Experimentally, ZrBaO3 (perovskite, Pm-3m) has a band gap of 5.0 eV (powder, optical spectroscopy).
Task: estimate the PBE result for ZrBaO3 (Imma, No. 74).
Answer: calculated energy band gap 3.13 eV

Task: estimate the HSE06@PBE result for a (100)-oriented GeSiO4 surface (P-42_1m, No. 113) (thickness t = 6.5 Å).
Answer: calculated energy band gap 4.67 eV

Q: What does PBE give for a (11-20)-oriented ZnHgTe2 surface (P3m1, No. 156) (thickness t = 4.5 Å)?
A: The calculated energy band gap is 2.00 eV.

Experimentally, bulk Sb2SeTe2 (R-3m) has a band gap of 0.34 eV (296 K, optical transmission).
Q: What does HSEsol give for a two-dimensional crystal of tetradymite-type Sb2SeTe2 (R-3m, No. 166) (2L)?
A: The calculated energy band gap is 0.57 eV.

Task: estimate the PBEsol result for InAlNiCo (I4/mmm, No. 139).
Answer: calculated energy band gap 0.00 eV

Experimentally, TiO2 (P42/mnm) has a band gap of 3.05 eV (rutile, approximate).
Task: estimate the PBE result for rutile TiO2 (P42/mnm).
Answer: calculated energy band gap 1.89 eV

As measured, BiAgS2 (alloy, Fm-3m) has a band gap of 0.98 eV (295 K, UV-Vis-NIR absorption).
Q: What does HSE06@PBE give for BiAgS2 (R-3m, No. 166)?
A: The calculated energy band gap is 1.07 eV.

Measurements on GeS (Pnma) find a band gap of 1.6 eV (nanostructure, 60 layers, absorption edge).
Q: What does PBE0@PBE give for a sheet of orthorhombic GeS (Pnma) (1 layer)?
A: The calculated energy band gap is 3.07 eV.

Q: What does PBE give for Pb10S8TeSe (P-1)?
A: The calculated energy band gap is 0.53 eV.

In experiments on bulk MgF2 (P42/mnm), the band gap is 12.2 eV.
Task: estimate the r2SCAN result for a (001)-oriented tetragonal MgF2 surface (thickness t = 7.6 Å).
Answer: calculated energy band gap 6.86 eV

In the lab, HfTiO4 (orthorhombic, Pbcn) shows an optical gap of 3.42 eV (film, as deposited, indirect allowed transition, XPS Hf:Ti 0.48:0.52, optical absorption).
Task: estimate the HSEsol result for HfTiO4 (P21/m).
Answer: calculated energy band gap 5.10 eV

Q: What does PBE give for a film, in (100) orientation, of IrTe2 (film thickness ~10 Å)?
A: The calculated energy band gap is 0.00 eV.